Calculated properties

crystal, space group, system, functional, remark, result, experiment
HfSn3Se8, I-42m, -, MACE-MPA-0 (machine-learned potential), -, formation energy -0.42 eV/atom, -
PdCoGaAl, P4mm, -, PBE, -, density of states within about 0.2 eV of the Fermi level 0.442 states/eV per atom; mean Fermi velocity 5.408 10⁵ m/s; spin polarisation near the Fermi level 13.42 %; largest spin moment on one atom 0.502 μB, -
LaScP, I4/mmm, -, PBEsol, -, density 5.268 g/cm³; mean distance to the nearest neighbour 2.879 Å; lattice constant a 4.170 Å; lattice constant c 15.58 Å; mean distance from the P site to its 9 nearest neighbours 2.962 Å, -
ordered Sn0.25Si0.75C, P-43m, +1.6% [111] uniaxial strain, r2SCAN, -, lowest optical phonon at the zone centre (negative if imaginary) 227.0 cm⁻¹; mean electronic relative permittivity 7.386; long-wavelength refractive index (mean over directions) 2.718, -
Hg3PO4I, P213, -, PBEsol, -, formation energy -1.12 eV/atom, -
MgNb2O6, P21212, -, PBE, doubtful: it includes the strain energy of another functional's geometry, energy relative to the Pbcn order 41.14 meV/atom, -
Sr2HfZrO6, P4/mbm, "biaxial ε∥ = -2.4%, (001) plane", PBE, doubtful, hole mass (harmonic mean over directions) 0.827 m_e, -
ZrS2, -, "2D form, keeping the ZrSe2 lattice", PBE+SOC, -, ionization energy 6.51 eV, -
FeSi, Pm-3m, -, LDA, doubtful: it includes the strain energy of another functional's geometry, energy relative to the P213 structure 1.70 meV/atom, -
EuGa2S2Se2, Pm, -, PBE, -, volume 25.3 Å³/atom, -
ScTaSbP, P-6m2, +2.4% [0001] uniaxial strain, PBE, -, density of states within about 0.4 eV of the Fermi level 0.438 states/eV per atom, -
LaAsO4, I41/amd, at 12 GPa, LDA, -, volume 13.4 Å³/atom, -
LaAlTa2S8, Cm, "biaxial ε∥ = -1%, (001) plane", HSE06@PBE, -, calculated smallest direct gap 1.962 eV, -
CsKI2, P-3m1, -, r2SCAN, -, mean electron effective mass 0.36 m_e, -
YAlO3, Pnma, +2% uniaxial strain along [001], PBEsol, -, "hole mass (harmonic mean over directions) 0.977 m_e; energy relative to the unstrained cell 3.500 meV/atom; uniaxial stress, positive in tension 5.784 GPa", -
ordered In0.625Ga0.375Te, C2, "biaxial ε∥ = +1.6%, (100) plane", PBEsol, -, "energy relative to the unstrained cell 2.255 meV/atom; mean in-plane stress, positive in tension 0.872 GPa", -
ordered W0.5Mo0.5O3, P4/nmm, "biaxial ε∥ = +1%, (110) plane", PET-MAD-S 1.6 (machine-learned potential), -, volume 14.4 Å³/atom, -
CsRbSiBrI5, Imm2, "biaxial ε∥ = +2.4%, (001) plane", GLLB-SC, -, mean electron effective mass 0.39 m_e, -
Fe2CoPd, Cmmm, -, MACE-MPA-0 (machine-learned potential), -, lowest optical phonon at the zone centre (negative if imaginary) 85.58 cm⁻¹, -
ReO3-type WO3, -, -, r2SCAN, doubtful, mean electron effective mass 0.26 m_e, "WO3 (P21/c): electron mass 0.9 m_e (298 K, approximate value)"
Ga4Sb3Bi, Cm, ordered Cm structure with 46% unlike-atom pairs, PET-OMat-S+D3(BJ) (machine-learned potential), -, volume 29.6 Å³/atom, -
InGa2AlO6, R3, ordered R3 structure with 77% unlike-atom pairs, PBE, -, volume 10.5 Å³/atom, -
ordered Mg0.75Zn0.25S, Pm-3m, keeping the Mg3ZnSe4 lattice, PBE, -, lowest optical phonon at the zone centre (negative if imaginary) -127.2 cm⁻¹, -
MnCo3, P4/mmm, "ε_biax = +2% in the (001) plane, all other strains zero", r2SCAN+rVV10, -, net magnetic moment 2.27 μB/atom, "unstrained Co0.75Mn0.25 (alloy, Fm-3m): saturation moment per atom 0.5 μB (magnetisation)"
ordered Sn0.5Si0.5O2, Cmmm, external pressure of 8 GPa, rigid-ion Morse (force field), -, lowest optical phonon at the zone centre (negative if imaginary) -181.9 cm⁻¹, -
LaYAl2O6, I-42m, -, PBE0@PBE, -, calculated band gap 6.15 eV, -
wurtzite CdS, P63mc, -, PBEsol, -, volume 24.7 Å³/atom, volume 25.12 Å³/atom (diffraction)
wurtzite CuI, P63mc, -, GFN1-xTB (tight binding), -, shear modulus (Hill average) 17.69 GPa; Young's modulus (Hill average) 47.79 GPa; elastic constant C11 77.80 GPa; elastic constant C12 43.21 GPa; elastic constant C13 37.29 GPa, -
hexagonal NiSe, -, external pressure of 7.5 GPa, LDA, -, volume 13.7 Å³/atom, NiSe (P63/mmc) at ambient pressure: volume 15.51 Å³/atom (diffraction)
cubic NbN, -, keeping the HfN lattice, PBE+SOC, -, elastic constant C44 64.20 GPa; Poisson's ratio (Hill average) 0.308; longitudinal speed of sound in a polycrystal 6.622 km/s; transverse speed of sound in a polycrystal 3.485 km/s; elastic Debye temperature 510.4 K, "unstrained NbN (Fm-3m): C44 117 GPa (295 K, neutron scattering), Poisson's ratio 0.26 (sound velocity), Debye temperature 363 K (calorimetric, heat capacity); unstrained NbN (hexagonal epsilon-NbN, P63/mmc): longitudinal speed of sound 8.77 km/s (ceramic, 300 K, ultrasonic interferometry), transverse speed of sound 4.91 km/s (ceramic, 300 K, ultrasonic interferometry)"
AuInSTe, R3m, external pressure of 3 GPa, PBE, -, change in volume -7.191 %, -
AuGaSe2, P3m1, keeping the AuScSe2 lattice, revPBE, -, calculated band gap 0.00 eV, -